MoNaAs (R-3)
functional: a learned potential, on a structure that the potential relaxed and DFT didn't
MLIP-relaxed volume (no DFT relaxation): 20.89 Å^3/atom
MLIP formation energy (MLIP-relaxed structure, no DFT relaxation): -0.318 eV/atom
MLIP energy above competing phases (MLIP-relaxed structure, no DFT relaxation): 67 meV/atom

NbHfC2 (P63/mmc)
functional: a learned potential, on a structure that the potential relaxed and DFT didn't
MLIP-relaxed volume (no DFT relaxation): 11.69 Å^3/atom
MLIP formation energy (MLIP-relaxed structure, no DFT relaxation): -0.870 eV/atom
MLIP energy above competing phases (MLIP-relaxed structure, no DFT relaxation): 47 meV/atom

IrMgAs (P-62m)
functional: a learned potential, on a structure that the potential relaxed and DFT didn't
MLIP-relaxed volume (no DFT relaxation): 16.15 Å^3/atom
MLIP formation energy (MLIP-relaxed structure, no DFT relaxation): -0.425 eV/atom
MLIP energy above competing phases (MLIP-relaxed structure, no DFT relaxation): 116 meV/atom

GeSb6 (R-3m)
functional: a learned potential, on a structure that the potential relaxed and DFT didn't
MLIP-relaxed volume (no DFT relaxation): 27.04 Å^3/atom
MLIP formation energy (MLIP-relaxed structure, no DFT relaxation): 0.085 eV/atom
MLIP energy above competing phases (MLIP-relaxed structure, no DFT relaxation): 85 meV/atom

Ca3Pd13Si2 (P4/mmm)
functional: a learned potential, on a structure that the potential relaxed and DFT didn't
MLIP-relaxed volume (no DFT relaxation): 16.10 Å^3/atom
MLIP formation energy (MLIP-relaxed structure, no DFT relaxation): -0.599 eV/atom
MLIP energy above competing phases (MLIP-relaxed structure, no DFT relaxation): 52 meV/atom

Nb2MnO6 (P21/c)
functional: a learned potential, on a structure that the potential relaxed and DFT didn't
MLIP-relaxed volume (no DFT relaxation): 11.55 Å^3/atom
MLIP formation energy (MLIP-relaxed structure, no DFT relaxation): -2.707 eV/atom
MLIP energy above competing phases (MLIP-relaxed structure, no DFT relaxation): 60 meV/atom
experimental value: Nb2MnO6 (Pbcn): volume 11.73 Å³/atom (diffraction)

Ga2Sr5IF (I4/mcm)
functional: a learned potential, on a structure that the potential relaxed and DFT didn't
MLIP-relaxed volume (no DFT relaxation): 31.93 Å^3/atom
MLIP formation energy (MLIP-relaxed structure, no DFT relaxation): -1.181 eV/atom
MLIP energy above competing phases (MLIP-relaxed structure, no DFT relaxation): 75 meV/atom

Cd2Ni3Fe2 (I4/mmm)
functional: a learned potential, on a structure that the potential relaxed and DFT didn't
MLIP-relaxed volume (no DFT relaxation): 13.68 Å^3/atom
MLIP formation energy (MLIP-relaxed structure, no DFT relaxation): 0.000 eV/atom
MLIP energy above competing phases (MLIP-relaxed structure, no DFT relaxation): 70 meV/atom